1. GeSi₇ (space group P-43m), -1.2% equibiaxial strain in (001): GGA-PBE (remark: without LO-TO splitting) ω_max(Γ) 500 1/cm
2. Ga₂PAs (space group Cmm2), under uniaxial strain of -3% in the [100] direction: GGA-PBEsol unit-cell parameter a 7.609 angstrom, length of lattice vector b 15.70 angstrom, unit-cell parameter c 5.615 angstrom, ρ 4.859 g/cm³, ⟨d_NN⟩ 2.366 angstrom, minimum first-shell distance around As 2.404 angstrom
3. SrSe (space group Fm-3m), [001]–[110] shear strain: +2.4%: GGA-PBEsol hole effective mass (harmonic mean over directions) 0.394 m0
4. Mg₂TeSe (space group P-6m2): revTPSS electron effective mass 0.33 m0
5. CoSi (space group Fm-3m): GFN1-xTB (tight binding) total energy with respect to the P213 structure 137.7 meV per atom
6. CsNaI2 (space group P-3m1), on the lattice of CsInI2: GGA-PBE calculated E_g (direct) 3.373 eV
7. CsRbSnF₆ (space group P3m1), -1% equibiaxial strain in (10-10): GLLB-SC electron effective mass 0.88 m0
8. Sn3CdO4 (space group C2/m): rev-vdW-DF2 cell volume per atom 16.5 Å3/atom
9. Fe₁₃Mn₃ (space group P4/mmm): PW91 net spin moment 1.91 μB per atom
10. InGa₃P₃As (space group Cm), ε_biax = -3% in the (001) plane, all other strains zero: GGA-PBEsol hole effective mass (harmonic mean over directions) 0.180 m0, E_strain 24.28 meV per atom, mean in-plane stress σ_∥ (positive = tensile) -6.144 GPa
11. KTaO₃ (space group R3m): GGA-PBE ρ 6.805 g/cm³, ⟨d_NN⟩ 2.132 angstrom, unit-cell parameter a 5.697 angstrom, unit-cell parameter c 6.982 angstrom, mean distance d_avg of the 6 nearest atoms from the K site 2.829 angstrom; vs lab value: KTaO3 (cubic perovskite, Pm-3m): density = 7.022 g/cm³ (calculated from crystal structure)
12. Li₂TiWF₁₂ (space group R-3m): PET-MAD-S 1.6+D3(BJ) (machine-learned potential) (remark: without LO-TO splitting) ω_max(Γ) 767 1/cm
13. CeIr₅ (space group P6/mmm), under 20 GPa pressure: LAK density of states within about 0.2 eV of the Fermi energy 1.035 states/eV per atom
14. K₂FeO₃ (space group Cmcm): GGA-PBEsol net spin moment 0.00 μB per atom
15. HfGeTi₂O₈ (space group Pmm2): LDA hole effective mass (harmonic mean over directions) 2.276 m0
16. Mn₂NiO₃ (space group P-3m1): SevenNet-0 (machine-learned potential) cell volume per atom 10.7 Å3/atom
17. LiZn₂O₃ (space group C2/c): GGA-PBE (remark: doubtful) density of states within about 0.4 eV of the Fermi energy 0.585 states/eV per atom
18. gray selenium (Se), -1.2% equibiaxial strain in (0001): LDA lowest optical phonon frequency at Γ (imaginary shown as negative) 134.8 1/cm
19. SnO₂ (space group P6₂22): r²SCAN calculated electronic band gap 2.59 eV; vs lab value: SnO2 (phase not stated): band gap = 3.5 eV (approximate value, undoped n-type)
20. Ga5AlAs6 (space group Cm), -0.8% uniaxial strain along [001]: GFN1-xTB (tight binding) E_strain 0.322 meV per atom, uniaxial normal stress (compression negative) -0.580 GPa
21. Ga₃AlN₄ (space group P-43m), -2% equibiaxial strain in (001): PBE0@PBE calculated electronic band gap 4.41 eV; vs lab value: Al0.25Ga0.75N (alloy, amorphous): optical gap = 4.1 eV (film, from transmission cutoff near 300 nm, UV-visible transmission)
22. Hf₃GeO₈ (space group Cmmm), under 3 GPa pressure: HSE06@PBE calculated E_g (direct) 2.918 eV
23. MgZnO₂ (space group R-3m), under uniaxial strain of -2.4% in the [1-100] direction: mBJ calculated electronic band gap 4.53 eV; vs lab value: Mg0.5Zn0.5O (alloy): band gap = 4.5 eV (film)
24. wurtzite InN (space group P6₃mc), ε_biax = +1.5% in the (0001) plane, all other strains zero: PBE+D3(BJ) lowest optical phonon frequency at Γ (imaginary shown as negative) 81.20 1/cm
25. Ce (space group Fm-3m), relaxed from C2/m: GGA-PBEsol (remark: doubtful) density of states within about 0.4 eV of the Fermi energy 2.974 states/eV per atom
26. Ba₂MnVSb₄ (space group I-4m2), -1.5% equibiaxial strain in (001): GGA-PBEsol (remark: not the ground state; doubtful) cell volume per atom 28.4 Å3/atom
27. Fe2CoAl (space group P4/mmm), +4.5% shear strain between [110] and [001]: GGA-PBEsol density of states within about 0.2 eV of the Fermi energy 0.928 states/eV per atom, average band velocity magnitude at E_F 2.446 10⁵ m/s, spin polarisation near the Fermi level -59.46 %, maximum site-projected spin moment 1.946 μ_B, E_strain 9.810 meV per atom, shear stress τ 6.198 GPa
28. ZrWO₅ (space group I4mm): GGA-PBE ρ 4.247 g/cm³, ⟨d_NN⟩ 1.879 angstrom, unit-cell parameter a 5.335 angstrom, unit-cell parameter c 9.754 angstrom, mean distance d_avg of the 5 nearest atoms from the Zr site 2.037 angstrom
29. WReS₄, two-dimensional crystal, +2% in-plane uniaxial strain perpendicular to the shortest lattice vector, other dimensions fixed: GGA-PBE density of states within about 0.2 eV of the Fermi energy 0.444 states/eV per atom
30. 2H-BaMnO3 (space group P63/mmc), spins alternating (0001) planes: WC maximum site-projected spin moment 2.371 μ_B; vs lab value: BaMnO3 (P63/mmc): ordered moment = 1.31 μB (for Mn, 1.7 K, neutron powder diffraction)
31. SnGe3 (space group C2/m): GGA-PBE calculated electronic band gap 0.00 eV
32. TaNbP2 (space group P-6m2): GGA-PBE c13 149.3 GPa, c33 407.1 GPa, c44 191.0 GPa, direction-averaged Drude plasma frequency 2.083 eV, free-carrier plasma energy in the ab plane 1.840 eV, unscreened plasma frequency along c 2.499 eV